| Formula | Space group | Case | Theory | Remark | Result | observed |
|---|---|---|---|---|---|---|
| L10 CoPt | P4/mmm | +1% uniaxial strain along [001] | DFT-HSE06 | - | calculated band gap 0.00 eV | unstrained CoPt (phase not stated): band gap 0 eV (metallic, no gap) |
| Hg₅BeSe₅Te | Pmm2, No. 25 | - | DFT-r2SCAN | - | formation energy per atom -0.27 eV per atom | - |
| Ti₁₀Mn₈FeNi | I4/mmm, No. 139 | - | MACE-MPA-0 (machine-learned potential) | - | G_VRH 70.08 GPa; VRH Young's modulus 184.2 GPa; elastic tensor component C11 254.7 GPa; elastic tensor component C12 145.2 GPa; elastic tensor component C13 96.94 GPa; elastic tensor component C33 296.7 GPa | - |
| Co₂C (dicobalt carbide) | Pbcn, No. 60 | at the lattice parameters of Co₂N | DFT (LDA) | - | near-Fermi-level density of states (DOS, window half-width ≈ 0.4 eV) 1.071 states/eV per atom | - |
| MgMnW₂O₈ | P2, No. 3 | 120° spin spiral | DFT-r2SCAN | - | magnetic moment per atom 0.00 μB per atom | - |
| SnO | Pmn21 | +2.25% shear strain between [100] and [001] | r²SCAN+D3(BJ) | - | mean NN distance 2.122 angstrom; shortest O–neighbor distance in the first coordination shell 2.122 angstrom; maximum distance from O to its first-shell neighbors 2.135 angstrom | - |
| Ti₄RuFe₃ | I4/mmm, No. 139 | I4/mmm atomic arrangement with 50% mixed pairs | PET-OMat-S (machine-learned potential) | - | formation energy per atom -0.49 eV per atom | - |
| Na₂BeGeP₂ | P3m1, No. 156 | - | WC | - | calculated band gap 1.29 eV | - |
| CsOsBr6 | R-3m | - | DFT-r2SCAN | - | mh* (harmonic average over directions) 2.140 m0; largest on-site spin moment 2.094 μB | - |
| RbLiCrO₄ | P31c, No. 159 | - | vdW-DF-cx | - | volume 16.6 A^3/atom | RbLiCrO4 (P63): volume 16.89 Å³/atom (diffraction) |
| Pt₆InGe | Fmmm, No. 69 | - | BEEF-vdW | - | formation energy per atom -0.16 eV per atom | - |
| BaS (barium sulfide) | P6₃/mmc, No. 194 | - | PET-OMat-S (machine-learned potential) | - | volume 33.1 A^3/atom | BaS (Fm-3m): volume 32.58 Å³/atom (diffraction) |
| W4S2Te3Se3 | Pm | - | HISS | - | calculated minimum direct band gap 1.601 eV | - |
| ordered SnS₀.₇₅Se₀.₂₅Te | P3m1, No. 156 | - | r²SCAN+rVV10 | - | volume 26.7 A^3/atom | - |
| Cs₂AgAuS₂ | P6̄m2, No. 187 | - | DFT-PBEsol | - | K0 39 GPa | - |
| Ti₂Ag | I4/mmm, No. 139 | - | DFT-HSE06 | - | volume 17.1 A^3/atom | - |
| BaSeBr | Immm, No. 71 | - | PET-OMAD-S (machine-learned potential) | without LO-TO splitting | highest optical phonon frequency at Γ 274 cm^-1 | - |
| AuSi₄P₂ | C2/m, No. 12 | - | DFT-r2SCAN | - | lattice parameter a 13.10 angstrom; b 3.410 angstrom; lattice parameter c 6.047 angstrom; ρ 4.934 g/cm^3; mean NN distance 2.326 angstrom; lattice parameter β (conventional cell) 112.3 degrees | - |
| C₈H₁₀N₂ | P2₁/c, No. 14 | P = 2 GPa | r²SCAN+D3(BJ) | doubtful | me* 1.58 m0 | - |
| InGaNSb | Pmmm, No. 47 | - | vdW-DF3-opt2 | - | near-Fermi-level density of states (DOS, window half-width ≈ 0.2 eV) 0.571 states/eV per atom; average band velocity magnitude at EF 6.309 10⁵ m/s | - |
| BeHg2ZnTe4 | P-4m2 | - | r²SCAN+rVV10+SOC | - | mh* (harmonic average over directions) 0.108 m0 | - |
| BaPdZn₃ | Pm3̄m, No. 221 | P = 2 GPa | DFT-PBEsol | - | volume 22.2 A^3/atom | - |
| Fe₅Si | P4/mmm, No. 123 | - | DFT-PBEsol | doubtful: it relaxed to a cell whose proportions differ from the given one's by over 8% | formation energy per atom -0.19 eV per atom | - |
| Ca₂SnMg₂Se₅ | I4mm, No. 107 | - | MACE-MPA-0 (machine-learned potential) | - | elastic tensor component C44 16.01 GPa; Poisson's ratio (Voigt–Reuss–Hill average) 0.285; longitudinal sound velocity vl (polycrystalline) 4.373 km/s; transverse sound velocity vt of the polycrystalline aggregate 2.399 km/s; Debye temperature (elastic) 272.8 K | - |
| KPbF₃ | Pm3̄m, No. 221 | - | SevenNet-l3i5 (machine-learned potential) | - | longitudinal sound velocity vl (polycrystalline) 3.798 km/s; transverse sound velocity vt of the polycrystalline aggregate 1.913 km/s; Debye temperature (elastic) 225.5 K | - |
| Ga₂B₂N₃As | Imm2, No. 44 | at the lattice parameters of Al₂B₂N₃As | DFT-r2SCAN | - | mh* (harmonic average over directions) 0.556 m0 | - |
| CaSO₄ (calcium sulfate) | I4₁/a, No. 88 | - | DFT-PBEsol | - | me* 1.14 m0 | - |
| zinc metagermanate ilmenite | - | under +4.5% shear between [11̄00] and [0001] | DFT (LDA) | - | calculated band gap 2.51 eV | - |
| AgCu₃Al₃ | R3m, No. 160 | - | DFT-r2SCAN | - | near-Fermi-level density of states (DOS, window half-width ≈ 0.2 eV) 0.269 states/eV per atom | - |
| CaCrRh₂ | P4/mmm, No. 123 | P = 6 GPa | PBEsol+DMFT | - | calculated band gap 0.00 eV | - |
| V₃InN | Cmcm, No. 63 | - | DFT-HSE06 | - | volume 13.4 A^3/atom | - |
| Mo₃CAs | Cmcm, No. 63 | - | DFT-r2SCAN | - | near-Fermi-level density of states (DOS, window half-width ≈ 0.2 eV) 0.707 states/eV per atom; G_VRH 68.56 GPa; VRH Young's modulus 186.4 GPa; Poisson's ratio (Voigt–Reuss–Hill average) 0.360; longitudinal sound velocity vl (polycrystalline) 5.855 km/s; transverse sound velocity vt of the polycrystalline aggregate 2.741 km/s | - |